Calculated properties

PET-OMat-S+D3(BJ) (machine-learned potential) predicts that BaZnAsI (R-3m) has a bulk elastic modulus of 24 GPa.
rev-vdW-DF2 gives RbNa2BN2 (I4/mmm) a bulk elastic modulus of 45 GPa.
DFT (PBEsol) gives HgGaAlTe2SSe (P1) a bulk elastic modulus of 34 GPa.
SevenNet-l3i5 (machine-learned potential) gives Ga2Al2N3P (P3m1) a bulk elastic modulus of 125 GPa.
DFT (PBEsol) gives Zn2Hf2S5O (P1) a bulk elastic modulus of 62 GPa.
DFT (PBEsol) gives LaZnHfAs3 (P21/m) a bulk elastic modulus of 72 GPa.
DFT (PBEsol) gives V2Ga (I4/mmm) a bulk elastic modulus of 173 GPa.
DFT (PBEsol) predicts that ScAl3O6 (P-6m2) has a bulk elastic modulus of 198 GPa.
SevenNet-l3i5 (machine-learned potential) gives PdAuCu (I4mm) a bulk elastic modulus of 147 GPa.
PET-OMat-S (machine-learned potential) gives CaMnSiCO6 (R3) a bulk elastic modulus of 77 GPa.
HSE06 hybrid DFT gives Ge2SO3 (P2_1) a bulk elastic modulus of 23 GPa.
PET-OMAD-S (machine-learned potential) predicts that ordered Sn0.6Ge0.1Si0.3 (R3m) has a bulk elastic modulus of 51 GPa.
DFT (PBEsol) predicts that ZrTa2Si2 (P4/mbm) has a bulk elastic modulus of 194 GPa.
DFT (PBEsol) predicts that Pb2CdSnTe4 (P2/m) has a bulk elastic modulus of 48 GPa.
DFT (PBEsol) predicts that LiIn2AlCl6 (Fm-3m) has a bulk elastic modulus of 31 GPa.
MACE-MPA-0 (machine-learned potential) predicts that TaMoSi4C6 (P3m1) has a bulk elastic modulus of 186 GPa.
PET-MAD-S 1.6+D3(BJ) (machine-learned potential) predicts that HfSnS2Se2 (P-3m1) has a bulk elastic modulus of 41 GPa.
DFT-LDA predicts that Ca2PI (R-3m) has a bulk elastic modulus of 41 GPa.
DFT (PBEsol) predicts that TaFeCoPb (F-43m) has a bulk elastic modulus of 197 GPa.
SG4 predicts that Ca2MgO3 (P-3m1) has a bulk elastic modulus of 124 GPa.
DFT (PBEsol) gives NaLiZnSnSe4 (Pc) a bulk elastic modulus of 31 GPa.
optB88-vdW predicts that Hf2SSeTe2 (P3m1) has a bulk elastic modulus of 32 GPa.
PET-OMat-S (machine-learned potential) gives NbTaAl (Imma) a bulk elastic modulus of 155 GPa.
SevenNet-0+D3(BJ) (machine-learned potential) gives SrSiO3 (P2_12_12_1) a bulk elastic modulus of 57 GPa. Measurements on SrSiO3 (Pm-3m) find a bulk modulus of 211 GPa (diamond-anvil cell P-V data).
r2SCAN meta-GGA gives AuCd (R-3m) a bulk elastic modulus of 100 GPa.
MACE-MPA-0+D3(BJ) (machine-learned potential) gives InAlO3 (C2/m) a bulk elastic modulus of 148 GPa.
DFT (PBEsol) gives TiNb2Mo3 (Cmmm) a bulk elastic modulus of 216 GPa.
HSE06 hybrid DFT gives Ta2HfSiC4 (P3m1) a bulk elastic modulus of 205 GPa.
DFT (PBEsol) gives Sr2RuAlO6 (Fm-3m) (remark: not the ground state) a bulk elastic modulus of 176 GPa.
MACE-MPA-0 (machine-learned potential) predicts that ZnCdSn3O8 (Cm) has a bulk elastic modulus of 113 GPa.
PET-MAD-S 1.6 (machine-learned potential) predicts that ordered Ta0.5Nb0.5Si2 (Cm) (remark: doubtful: the cell is unstable against strain in DFT) has a bulk elastic modulus of 121 GPa.
DFT (PBEsol) gives Sc4NiCu3 (P4/mmm) a bulk elastic modulus of 103 GPa.